DFT results

crystal	space group	case	functional	remark	result	experiment
cubic BAs	-	(3 1 1) face	r2SCAN+rVV10	may be polar	E_surf 2.14 J/m²	-
Fe2Pd5	I4/mmm	-	r²SCAN	-	Wulff-averaged surface energy 1.655 J/m²; dominant facet family's share of the equilibrium crystal shape (ECS) area 45 %; ECS flatness 1.19; elongation of the equilibrium crystal habit 1; equilibrium crystal shape (ECS) sphericity Ψ 0.94; formation energy of a 5 nm nanoparticle 0.040 eV atom⁻¹	-
perovskite CaMnO3	Pnma, orthorhombic	-	r2SCAN+U+rVV10	-	bulk modulus B0 198 GPa	bulk modulus = 195 GPa (orthorhombic perovskite, 300 K, synchrotron powder XRD in diamond anvil cell)
CaMnSi2O6	C2/c, monoclinic	-	r2SCAN+U+rVV10	-	mean atomic volume 11.4 Å^3/atom	volume = 11.48 Å³/atom (diffraction)
příbramite (CuSbSe2)	-	-	an optimally tuned hybrid (PBE-based)	-	tuned short-range Hartree–Fock exchange fraction 24.4 %; quadratic spread of the Wannier function used to tune the functional 3.57 Å²	-
half-Heusler LuPdBi	-	(1 1 0) face	r2SCAN+rVV10	-	work function φ 3.80 eV	-
Hf2(CN2)N2	P-3m1	start: r²SCAN	GW (G0W0 from r2SCAN)	-	computed energy gap 3.75 eV	-
V4P3	Cmcm	-	r²SCAN	-	bulk modulus B0 163 GPa	-
A-La2O3	-	(01-11) face	G0W0 from r2SCAN, with the vacuum from r2SCAN	-	IP (G0W0) 6.22 eV; E_vac − E_CBM (G_0W_0) 0.47 eV	La2O3 (P-3m1): electron affinity = 1.9 eV
Ca2Rh2Al	Immm, orthorhombic	-	r²SCAN	-	vF (rms) 6.38 10⁵ m/s; ωp (E ∥ a) 5.78 eV; ωp (E ∥ b) 4.57 eV; ħω_p,c 3.52 eV	-
Cu4Hg8Ga3NbS16	I-4, tetragonal	-	r²SCAN	-	mean atomic volume 22.2 Å^3/atom	-
Y3InO6	R-3, rhombohedral	-	r²SCAN	-	elastic shear modulus 62 GPa; E 163 GPa	-